At the DFT (r2SCAN) level, BaAl₂ZrO₆ (P1̄) shows a formation energy of -3.4 eV atom⁻¹.
According to DFT (r2SCAN), NaCaP (P4/nmm) has a formation energy of -1.0 eV atom⁻¹.
According to r2SCAN+rVV10, LaAl₃O₆ (C2/c) has a formation energy of -3.5 eV atom⁻¹.
According to HSEsol, Bi2Cu4Te3Se2 (R-3m) has a formation energy of -0.2 eV atom⁻¹.
According to r2SCAN+rVV10, Be3Bi2P4 (P1) has a formation energy of -0.2 eV atom⁻¹.
Measurements on Ga2O3 (C2/m) find a formation enthalpy of -261 kcal/mol (298 K). According to r2SCAN+U, alpha-gallium(III) oxide has a formation energy of -2.2 eV atom⁻¹.
According to DFT (r2SCAN), MgCo₈Ru₃ (P3̄m1) has a formation energy of 0.2 eV atom⁻¹.
According to r2SCAN+U, Ni₂InAlO₅ (Cmcm) has a formation energy of -2.0 eV atom⁻¹.
At the DFT (r2SCAN) level, BaZrNbSe₅ (P1̄) shows a formation energy of -1.6 eV atom⁻¹.
At the r2SCAN+U level, LiCoBr₂F (P2₁/m) shows a formation energy of -1.7 eV atom⁻¹.
According to r2SCAN+rVV10, ZrMnP2S (Pmmn) has a formation energy of -1.0 eV atom⁻¹.
According to r2SCAN+rVV10, Ru₃As₂ (P6₃/mmc) has a formation energy of 0.1 eV atom⁻¹.
At the DFT (r2SCAN) level, LiVN₂ (Pmc2₁) (no spin) shows a formation energy of -1.0 eV atom⁻¹.
At the DFT (r2SCAN) level, Ag₃B₂ (P3̄) shows a formation energy of 0.2 eV atom⁻¹.
According to r2SCAN+rVV10, ZrWTe4 (C2/m) has a formation energy of -0.5 eV atom⁻¹.
At the DFT (r2SCAN) level, SrIr₅Ge₃ (P2₁/m) shows a formation energy of -0.4 eV atom⁻¹.
At the r2SCAN+rVV10 level, BeGa₂SiP₄ (I4̄) shows a formation energy of -0.5 eV atom⁻¹.
At the DFT (r2SCAN) level, Ba₂CuInS₄ (P2₁/m) shows a formation energy of -1.5 eV atom⁻¹.
At the r2SCAN+rVV10 level, ZrZnBi₂ (I4/mmm) shows a formation energy of -0.2 eV atom⁻¹.
In experiments on Sb4O6 (senarmontite, cubic, Fd-3m), the formation enthalpy is -336.8 kcal/mol (298 K). At the r2SCAN+rVV10 level, antimony(III) oxide (P2₁/m) (no spin) shows a formation energy of -1.4 eV atom⁻¹.
According to DFT (r2SCAN), YGe₃N₅ (P2₁) has a formation energy of -0.5 eV atom⁻¹.
According to DFT (r2SCAN), ordered In₀.₅Ga₂.₅N₂ (R3̄m) has a formation energy of -0.3 eV atom⁻¹.
According to DFT (r2SCAN), Be₂Al₃BO₈ (P2₁/m) has a formation energy of -3.0 eV atom⁻¹.
At the HSE06+D3 level, NdPd₃H₄ (Imm2) shows a formation energy of -0.6 eV atom⁻¹.
According to r2SCAN+rVV10, CoAl₂S₄ (I4̄2m) has a formation energy of -1.0 eV atom⁻¹.
Experiment gives NiPt (P4/mmm) a formation enthalpy of -19 kJ/mol (298 K, calorimetry). According to DFT (r2SCAN), NiPt (P63/mmc) has a formation energy of 0.0 eV atom⁻¹.
According to r2SCAN+U, Ni₃BBrO₈ (R3̄m) has a formation energy of -0.8 eV atom⁻¹.
According to DFT (r2SCAN), Fe₃CoSb₄ (P2/m) has a formation energy of 0.1 eV atom⁻¹.
At the DFT (r2SCAN) level, Ga3WN5 (P21) shows a formation energy of -0.5 eV atom⁻¹.
According to DFT (r2SCAN), La₂WN₄ (Aea2) (no spin) has a formation energy of -1.4 eV atom⁻¹.
At the r2SCAN+U level, Mg3V7Si5O20 (C2/m) shows a formation energy of -2.8 eV atom⁻¹.
At the r2SCAN+U level, Ba2Ti5ReO14 (R-3m) shows a formation energy of -3.1 eV atom⁻¹.